We ran GGA-PBEsol on MoP₂ in No. 12 and found that its density of states within about 0.2 eV of the Fermi level is 0.224 states/eV per atom.

We ran r²SCAN on L10 PdZn and found that its density of states within about 0.2 eV of the Fermi level is 0.201 states/eV per atom and its mean Fermi velocity is 12.12 10⁵ m/s.

When a sheet of TiSnTaSe6 (on the lattice of TiSnTaS6) is calculated with optB88-vdW, the density of states within about 0.2 eV of the Fermi level is 0.234 states/eV per atom.

We ran optB88-vdW on Si4C3Ge in Amm2 (+2.4% uniaxial strain along [010]) and found that its density of states within about 0.2 eV of the Fermi level is 0.102 states/eV per atom.

When Fe2CoPtNi4 in Pmmm (+2.25% shear strain between [100] and [010]) is calculated with GGA-PBEsol, the density of states within about 0.2 eV of the Fermi level is 0.648 states/eV per atom, the spin polarisation near the Fermi level is -46.70 %, the largest spin moment on one atom is 2.832 μB, the energy relative to the unstrained cell is 2.680 meV/atom and the shear stress is 3.403 GPa.

We ran GGA-PBE on NiRuAl₂ in No. 123 and found that its density of states within about 0.2 eV of the Fermi level is 0.345 states/eV per atom and its mean Fermi velocity is 5.336 10⁵ m/s.

We ran LDA on ordered In₀.₂₅Al₀.₇₅As in No. 10 (under 7.5 GPa) and found that its density of states within about 0.2 eV of the Fermi level is 0.257 states/eV per atom.

We ran GGA-PBEsol on CoPdNi2 in Pmm2 and found that its density of states within about 0.2 eV of the Fermi level is 1.424 states/eV per atom, its mean Fermi velocity is 2.135 10⁵ m/s, its spin polarisation near the Fermi level is -78.38 % and its largest spin moment on one atom is 1.801 μB.

We ran revPBE on Zr2NiAuIn in Cmmm and found that its density of states within about 0.2 eV of the Fermi level is 0.625 states/eV per atom.

We ran GGA-PBEsol on Fe2InO4 in R-3m (+3% biaxial strain in the (0001) plane, other dimensions held) and found that its density of states within about 0.2 eV of the Fermi level is 0.544 states/eV per atom, its spin polarisation near the Fermi level is -97.74 %, its largest spin moment on one atom is 3.821 μB, its energy relative to the unstrained cell is 24.85 meV/atom and its mean in-plane stress, positive in tension is 10.65 GPa.

We ran GGA-PBEsol on ZrHf2C2Si in P3m1 (-2.4% biaxial strain in the (0001) plane) and found that its density of states within about 0.2 eV of the Fermi level is 0.266 states/eV per atom, its energy relative to the unstrained cell is 19.90 meV/atom and its mean in-plane stress, positive in tension is -9.312 GPa.

We ran AM05 on alpha-Al (under 4.5 GPa) and found that its density of states within about 0.2 eV of the Fermi level is 0.364 states/eV per atom and its mean Fermi velocity is 14.71 10⁵ m/s.

We ran revTPSS on ordered Ta₀.₇₅Nb₀.₂₅Si in No. 47 and found that its density of states within about 0.2 eV of the Fermi level is 0.581 states/eV per atom.

When L12-ordered PtFe₃ is calculated with rVV10, the density of states within about 0.2 eV of the Fermi level is 1.164 states/eV per atom, the mean Fermi velocity is 3.018 10⁵ m/s, the spin polarisation near the Fermi level is -55.76 % and the largest spin moment on one atom is 2.700 μB. As measured, PtFe3 (Pm-3m) has an ordered moment of 2.7 μB (for Fe).

We ran r²SCAN on MoPt in No. 187 (under biaxial strain of -2% in the (0001) plane) and found that its density of states within about 0.2 eV of the Fermi level is 0.710 states/eV per atom and its mean Fermi velocity is 6.102 10⁵ m/s.

When TaSiC₂ in No. 186 is calculated with r²SCAN, the density of states within about 0.2 eV of the Fermi level is 0.334 states/eV per atom.